Calculated properties

compound; symmetry; case; expt.; theory; remark; result
skutterudite RhSb3; -; -; formation enthalpy -135.2 kJ/mol (powder, high-temperature direct synthesis calorimetry); r2SCAN; -; heat of formation -0.44 eV/atom
InAsSe3; Cmc21, No. 36; -; -; a fit to the RPA's screening (on r2SCAN's bands); -; screening wave vector 1.22 Å⁻¹
PbLa2Te4; I-42d; -; -; HSE06; -; theoretical smallest direct gap 1.79 eV
ThMn4Al8 intermetallic; I4/mmm, No. 139; -; -; r2SCAN; -; average energy of a set of vacancies 1.64 eV
Ni2Sb3Te; Pm, No. 6; -; -; r2SCAN; -; net magnetization 0.00 μ_B/atom
BiGeTe3; P-31m; -; -; r2SCAN; -; net magnetization 0.00 μ_B/atom
indium sulfide (InS); Pnnm, No. 58; Cd_In; -; the study of a defect in HSE06 (with r2SCAN's lattice and size correction); -; "HSE06 donor ionization energy 1.75 eV; defect acceptor ionization energy EA − EV calculated with HSE06 0.50 eV; HSE06 trap depth of the deepest defect level, relative to the nearest band edge 0.50 eV"
calcite-type GaBO3; -; -; -; r2SCAN; -; "DOS effective mass of electrons mde 0.66 m_0; hole density-of-states effective mass 9.99 m_0; smallest splitting between the lowest and next conduction bands near the conduction band minimum 2.19 eV; minimum directional electron effective mass 0.45 m_0; largest principal value of the conduction-band effective mass tensor 1.49 m_0; abs(Ec↑ − Ec↓) 0.00 eV"
tantalum tungsten silicide (TaW2Si6); C222, No. 21; -; -; r2SCAN; -; net magnetization 0.00 μ_B/atom
rhombohedral double perovskite Ba2BiSbO6; -; -; -; the study of doping limits (r2SCAN, against HSE06's band edges); -; "n-type doping limit below the conduction band minimum 0.98 eV; p-type doping limit relative to the valence band maximum 0.11 eV"
bismuth indium oxide (BiInO2); P63/mmc, No. 194; -; -; r2SCAN; -; "elongation of the Wulff polyhedron 1.2; flatness of the Wulff polyhedron 1; fraction of the Wulff shape covered by the predominant {hkl} family 39 %; ⟨γ⟩_Wulff 0.78 J m⁻²; formation energy ΔEf for a 5 nm crystallite -1.254 eV/atom; ECS sphericity 0.94"
Heusler LiPd2Ge; -; -; -; r2SCAN; -; net magnetization 0.00 μ_B/atom
Cu7In8GeS16; I-4; -; -; r2SCANh; -; "ρ 4.60 g/cm3; decomposition energy ΔEd (compound minus competing phases) 87 meV per atom"
magnesium gold titanium oxide (Mg4AuTi5O16); P1, No. 1; -; -; r2SCAN; -; net magnetization 0.00 μ_B/atom
kesterite Cu2BeSnSe4; -; (2 1 1) facet; -; r2SCAN; may be polar; surface energy σ 0.50 J m⁻²
Mg8B56C; Pmm2, No. 25; ISPIN = 1; -; r2SCAN; -; volume per atom 7.9 Å^3/atom